stannite-type SnCdCu2Se4 / PET-OMat-S+D3(BJ) (machine-learned potential) / mean lattice thermal conductivity at 300 K 3.329 W/(m K) / lattice thermal conductivity across the c axis at 300 K 3.615 W/(m K) / lattice thermal conductivity along the c axis at 300 K 2.756 W/(m K) / mean lattice thermal conductivity at 300 K with a single isotope of each element 3.360 W/(m K); vs measured: thermal conductivity 2.9 W/(m K) (polycrystal, 295 K, laser flash), thermal conductivity 1.01 W/(m K), thermal conductivity 1.01 W/(m K) (stannite, 298 K)
NaTaO3 (R3c) / r2SCAN meta-GGA / mean lattice thermal conductivity at 300 K 3.870 W/(m K) / lattice thermal conductivity along the c axis at 300 K 4.054 W/(m K) / mean lattice thermal conductivity at 300 K with a single isotope of each element 3.872 W/(m K)
stannite HgCu2SiTe4 / DFT (PBEsol) (remark: doubtful) / mean lattice thermal conductivity at 300 K 3.312 W/(m K) / lattice thermal conductivity across the c axis at 300 K 3.550 W/(m K) / mean lattice thermal conductivity at 300 K with a single isotope of each element 3.352 W/(m K)
trigonal PtHfS4 (#164) / PET-OMAD-S+D3(BJ) (machine-learned potential) / mean lattice thermal conductivity at 300 K 32.09 W/(m K) / lattice thermal conductivity across the c axis at 300 K 46.65 W/(m K) / lattice thermal conductivity along the c axis at 300 K 2.985 W/(m K) / mean lattice thermal conductivity at 300 K with a single isotope of each element 33.00 W/(m K)
monoclinic Al3GaN4 (#12), -3% biaxial strain parallel to (001) / DFT (PBEsol) (remark: doubtful: two programs disagree under PBEsol) / mean lattice thermal conductivity at 300 K 31.22 W/(m K)
cubic SrBrCl (#216) / DFT (PBEsol) / mean lattice thermal conductivity at 300 K 1.105 W/(m K) / mean lattice thermal conductivity at 300 K with a single isotope of each element 1.107 W/(m K)
hexagonal LiO, -1.5% uniaxial strain parallel to [11-20] / PET-OMAD-S+D3(BJ) (machine-learned potential) / mean lattice thermal conductivity at 300 K 9.044 W/(m K) / lattice thermal conductivity across the c axis at 300 K 9.710 W/(m K) / lattice thermal conductivity along the c axis at 300 K 7.713 W/(m K) / mean lattice thermal conductivity at 300 K with a single isotope of each element 9.151 W/(m K)
trigonal ZnMgO2 (#164), -0.5% uniaxial strain parallel to [0001] / r2SCAN meta-GGA / mean lattice thermal conductivity at 300 K 7.354 W/(m K) / lattice thermal conductivity across the c axis at 300 K 8.804 W/(m K) / lattice thermal conductivity along the c axis at 300 K 4.454 W/(m K) / mean lattice thermal conductivity at 300 K with a single isotope of each element 7.521 W/(m K)
tetragonal AlGaIn2P4 (#121) / PET-MAD-S 1.6 (machine-learned potential) / mean lattice thermal conductivity at 300 K 33.59 W/(m K) / lattice thermal conductivity across the c axis at 300 K 35.25 W/(m K) / lattice thermal conductivity along the c axis at 300 K 30.27 W/(m K) / mean lattice thermal conductivity at 300 K with a single isotope of each element 33.96 W/(m K)
fluorite-type SrF2 / DFT (PBEsol) / mean lattice thermal conductivity at 300 K 8.031 W/(m K) / mean lattice thermal conductivity at 300 K with a single isotope of each element 8.042 W/(m K); vs measured: thermal conductivity 8 W/(m K) (295 K)
SrS2 (I4/mcm) / PET-OMAD-S (machine-learned potential) / mean lattice thermal conductivity at 300 K 3.882 W/(m K) / lattice thermal conductivity across the c axis at 300 K 3.937 W/(m K) / lattice thermal conductivity along the c axis at 300 K 3.772 W/(m K) / mean lattice thermal conductivity at 300 K with a single isotope of each element 3.901 W/(m K)
hexagonal Ga2O3 (#194) / PET-MAD-S 1.6 (machine-learned potential) / mean lattice thermal conductivity at 300 K 6.606 W/(m K) / lattice thermal conductivity across the c axis at 300 K 6.509 W/(m K) / lattice thermal conductivity along the c axis at 300 K 6.799 W/(m K) / mean lattice thermal conductivity at 300 K with a single isotope of each element 6.638 W/(m K); vs measured: Ga2O3 (β, C2/m): thermal conductivity 21 W/(m K), thermal conductivity 0.2 W/(cm K), or 20 W/(m K)
orthorhombic Al2InN3 (#44), +2.4% biaxial strain parallel to (001) / PET-MAD-S 1.6 (machine-learned potential) / mean lattice thermal conductivity at 300 K 68.68 W/(m K) / mean lattice thermal conductivity at 300 K with a single isotope of each element 68.98 W/(m K)
rhombohedral AlGaO3 (#148) / PET-OMat-S (machine-learned potential) / mean lattice thermal conductivity at 300 K 12.35 W/(m K) / lattice thermal conductivity across the c axis at 300 K 11.81 W/(m K) / lattice thermal conductivity along the c axis at 300 K 13.44 W/(m K) / mean lattice thermal conductivity at 300 K with a single isotope of each element 12.44 W/(m K)
4H-ZnS (#186) / PET-OMAD-S (machine-learned potential) / mean lattice thermal conductivity at 300 K 36.80 W/(m K) / lattice thermal conductivity across the c axis at 300 K 37.95 W/(m K) / lattice thermal conductivity along the c axis at 300 K 34.48 W/(m K) / mean lattice thermal conductivity at 300 K with a single isotope of each element 41.52 W/(m K); vs measured: ZnS (cubic, F-43m): thermal conductivity 27 W/(m K) (single crystal, undoped); ZnS (wurtzite, P63mc): thermal conductivity 27 W/(m K) (in the basal plane)
trigonal AlCu2ScO4 (#164) / r2SCAN meta-GGA (remark: doubtful) / mean lattice thermal conductivity at 300 K 17.88 W/(m K) / lattice thermal conductivity along the c axis at 300 K 25.26 W/(m K) / mean lattice thermal conductivity at 300 K with a single isotope of each element 18.14 W/(m K)
orthorhombic Mg2BaO3 (#71), +1.6% biaxial strain parallel to (100) / PET-OMat-S (machine-learned potential) / mean lattice thermal conductivity at 300 K 7.023 W/(m K) / mean lattice thermal conductivity at 300 K with a single isotope of each element 7.122 W/(m K)
rhombohedral CdMgO2 (#160), +3.6% biaxial strain parallel to (0001) / PET-OMat-S (machine-learned potential) / mean lattice thermal conductivity at 300 K 17.82 W/(m K) / lattice thermal conductivity across the c axis at 300 K 19.59 W/(m K) / lattice thermal conductivity along the c axis at 300 K 14.27 W/(m K) / mean lattice thermal conductivity at 300 K with a single isotope of each element 18.91 W/(m K)
B1 MgSe, at 6 gigapascals / r2SCAN meta-GGA / mean lattice thermal conductivity at 300 K 20.83 W/(m K) / mean lattice thermal conductivity at 300 K with a single isotope of each element 21.91 W/(m K)
ZnCdO2 (P-4m2) / r2SCAN meta-GGA (remark: doubtful: two programs disagree under PBEsol) / mean lattice thermal conductivity at 300 K 17.88 W/(m K) / lattice thermal conductivity across the c axis at 300 K 20.01 W/(m K) / lattice thermal conductivity along the c axis at 300 K 13.61 W/(m K) / mean lattice thermal conductivity at 300 K with a single isotope of each element 18.93 W/(m K)
tetragonal SnHgAg2S4 (#121) / DFT (PBEsol) (remark: doubtful: two programs disagree under PBEsol) / mean lattice thermal conductivity at 300 K 0.812 W/(m K) / lattice thermal conductivity across the c axis at 300 K 0.850 W/(m K) / lattice thermal conductivity along the c axis at 300 K 0.738 W/(m K) / mean lattice thermal conductivity at 300 K with a single isotope of each element 0.815 W/(m K)
spinel Rh2ZnO4 / PET-MAD-S 1.6 (machine-learned potential) / mean lattice thermal conductivity at 300 K 42.58 W/(m K) / mean lattice thermal conductivity at 300 K with a single isotope of each element 44.48 W/(m K)
SiGe2 (P-3m1) / PET-MAD-S 1.6 (machine-learned potential) / mean lattice thermal conductivity at 300 K 47.48 W/(m K) / lattice thermal conductivity across the c axis at 300 K 51.53 W/(m K) / lattice thermal conductivity along the c axis at 300 K 39.38 W/(m K) / mean lattice thermal conductivity at 300 K with a single isotope of each element 53.19 W/(m K)
GeSi3 (P3m1) / PET-MAD-S 1.6 (machine-learned potential) / mean lattice thermal conductivity at 300 K 83.20 W/(m K) / lattice thermal conductivity across the c axis at 300 K 92.74 W/(m K) / lattice thermal conductivity along the c axis at 300 K 64.11 W/(m K) / mean lattice thermal conductivity at 300 K with a single isotope of each element 94.22 W/(m K); vs measured: Si0.75Ge0.25 (alloy, amorphous): thermal conductivity 0.76 W/(m K) (298 K, sputtered film, out-of-plane), thermal conductivity 0.76 W/(m K) (298 K, cross-plane, sputtered film)
ZnSe / r2SCAN meta-GGA / mean lattice thermal conductivity at 300 K 20.38 W/(m K) / mean lattice thermal conductivity at 300 K with a single isotope of each element 21.63 W/(m K); vs measured: thermal conductivity 18 W/(m K) (cubic, single crystal)
trigonal Mg2CaAs2 (#164) / DFT (PBEsol) / mean lattice thermal conductivity at 300 K 6.022 W/(m K) / lattice thermal conductivity across the c axis at 300 K 6.295 W/(m K) / lattice thermal conductivity along the c axis at 300 K 5.476 W/(m K) / mean lattice thermal conductivity at 300 K with a single isotope of each element 6.094 W/(m K)
cubic Zn3BeTe4 (#215) / DFT (PBEsol) / mean lattice thermal conductivity at 300 K 17.84 W/(m K) / mean lattice thermal conductivity at 300 K with a single isotope of each element 18.70 W/(m K)
TiSiC2 (P3m1), at 12 GPa / PET-OMAD-S (machine-learned potential) / mean lattice thermal conductivity at 300 K 40.74 W/(m K) / lattice thermal conductivity across the c axis at 300 K 51.40 W/(m K) / lattice thermal conductivity along the c axis at 300 K 19.43 W/(m K) / mean lattice thermal conductivity at 300 K with a single isotope of each element 42.27 W/(m K)
tetragonal Mg2SiO4 (#122) / PET-OMat-S (machine-learned potential) / mean lattice thermal conductivity at 300 K 11.63 W/(m K) / lattice thermal conductivity across the c axis at 300 K 11.04 W/(m K) / lattice thermal conductivity along the c axis at 300 K 12.79 W/(m K) / mean lattice thermal conductivity at 300 K with a single isotope of each element 11.77 W/(m K); vs measured: Mg2SiO4 (forsterite, Pnma): thermal conductivity 3 W/(m K) (ceramic, 298 K), thermal conductivity 3.3 W/(m K) (ceramic)
tetragonal Al5As2Sb3 (#119), -1% biaxial strain parallel to (001) / PET-OMAD-S+D3(BJ) (machine-learned potential) / mean lattice thermal conductivity at 300 K 24.00 W/(m K) / lattice thermal conductivity across the c axis at 300 K 27.02 W/(m K) / mean lattice thermal conductivity at 300 K with a single isotope of each element 24.30 W/(m K)
3R-WS2 (R3m), -0.5% uniaxial strain along [11-20] / PET-OMat-S+D3(BJ) (machine-learned potential) / mean lattice thermal conductivity at 300 K 126.8 W/(m K) / lattice thermal conductivity across the c axis at 300 K 188.9 W/(m K) / lattice thermal conductivity along the c axis at 300 K 2.643 W/(m K) / mean lattice thermal conductivity at 300 K with a single isotope of each element 170.4 W/(m K); vs measured: unstrained WS2 (P63/mmc): thermal conductivity 53 W/(m K) (bilayer), thermal conductivity 124 W/(m K) (in the basal plane, 295 K), thermal conductivity 2.9 W/(m K) (along c, 295 K, frequency-domain thermoreflectance)
Sn3Ge5 (P-43m) / DFT (PBEsol) (remark: metallic, and in good metals electrons carry most of the heat; the lattice part leaves out scattering by electrons, so may be too high) / mean lattice thermal conductivity at 300 K 22.59 W/(m K) / mean lattice thermal conductivity at 300 K with a single isotope of each element 24.13 W/(m K)